First-principles data

PBEsol run on TlAlPAs in P3m1, (11-20) surface, 6.2 Å film finished: computed lowest direct bandgap = 1.221 eV
HSE06@PBE run on 14H-CdI2 in P3m1, sheet, 1 layer finished: computed lowest direct bandgap = 3.543 eV; vs experiment: CdI2 (P63mc): smallest direct gap 3.8 eV (at an unstated temperature, by optical reflectivity, on a single crystal)
PBE run on tetragonal InGa2PAs2(100) surface in I-4m2, 6.1 Å film (remark: doubtful: the gap is so narrow that the bands may be crossed or inverted) finished: computed lowest direct bandgap = 0.787 eV
r2SCAN run on cubic Li2S(110) surface, 4.0 Å film finished: computed lowest direct bandgap = 3.983 eV
HSE06@PBE run on Ga2SeS in R3m finished: computed lowest direct bandgap = 1.809 eV
HSE06@PBE run on orthorhombic SnGeSSe in Pmc21 finished: computed lowest direct bandgap = 1.380 eV
LDA run on quartz-type GeO2(0001) surface, 5.8 Å film finished: computed lowest direct bandgap = 1.792 eV; vs experiment: bulk GeO2 (hexagonal, quartz type, P3121): band gap 6.6 eV
PBEsol run on monoclinic Ga3Al2As2Sb3 in Cm finished: computed lowest direct bandgap = 0.324 eV
PBEsol run on trigonal silver aluminum sulfide (AgAlS2) in P3m1, (11-20) slab, 15.7 Å film finished: computed lowest direct bandgap = 1.524 eV; vs experiment: bulk AgAlS2 (chalcopyrite, I-42d): band gap 3.13 eV
HSE06@PBE run on SiGe in P63mc, (10-10) surface, 13.6 Å film, hydrogen-capped finished: computed lowest direct bandgap = 1.258 eV
PBE+D3 run on trigonal sodium lithium aluminum sulfide (NaLiAl2S4) in P3m1 (remark: doubtful: the gap is so narrow that the bands may be crossed or inverted) finished: computed lowest direct bandgap = 0.085 eV
r2SCAN run on Si-I finished: computed lowest direct bandgap = 2.740 eV; vs experiment: smallest direct gap 3.45 eV (diamond, single crystal, onset of direct transitions)
HSE06 run on cubic Na3Bi(110) surface, 5.4 Å film finished: computed lowest direct bandgap = 0.375 eV; vs experiment: Na3Bi (6-layer polytype, P63/mmc): band gap 0.07 eV (film, 3 layers, 4.5 K, scanning tunnelling spectroscopy)
RPBE+D3 run on SiO2, (001) thin film, about 9 Å thick finished: computed lowest direct bandgap = 4.202 eV
HSE06@PBE run on 2H-SiC finished: computed lowest direct bandgap = 5.040 eV; vs experiment: SiC (cubic, F-43m): smallest direct gap 6.0 eV (300 K)
PBE+D3 run on CdSnO3 in C2/m, (100) surface, 17.4 Å film finished: computed lowest direct bandgap = 0.775 eV; vs experiment: bulk CdSnO3 (Pnma): optical gap 3.0 eV (at an unstated temperature)
HSE06@PBE run on wurtzite ZnTe(10-10) surface in P63mc, 11.1 Å film finished: computed lowest direct bandgap = 2.559 eV; vs experiment: ZnTe (P63mc): band gap 2.3 eV (nanostructure, micro-photoluminescence of single nanowires at room temperature)
HSE06 run on orthorhombic SiP2 in Pbam, atomically thin sheet, 3 layers finished: computed lowest direct bandgap = 1.541 eV; vs experiment: bulk SiP2 (Pbam): optical gap 1.89 eV (300 K, optical absorption)
PBE+D3(BJ) run on trigonal La2O2Se(11-20) surface in P-3m1, 4.0 Å film finished: computed lowest direct bandgap = 2.692 eV
rev-vdW-DF2 run on W2S3Se in Cm, sheet, 2 layers finished: computed lowest direct bandgap = 1.676 eV
PBEsol run on Sc3InN4 in I4/mmm, (100) surface, 6.8 Å film finished: computed lowest direct bandgap = 1.289 eV
PW91 run on galena (PbS) finished: computed lowest direct bandgap = 0.308 eV; vs experiment: smallest direct gap 0.41 eV (rocksalt, 300 K, direct)
LDA run on tetragonal Cd5S3Se2 in I-4m2 finished: computed lowest direct bandgap = 0.712 eV
r2SCAN run on monoclinic indium gallium sulfide (InGaS3) in C2/m, (001) slab, 14.0 Å film (remark: doubtful: the gap is so narrow that the bands may be crossed or inverted) finished: computed lowest direct bandgap = 0.160 eV; vs experiment: bulk InGaS3 (P61): band gap 2.73 eV (imaging spectroscopic ellipsometry)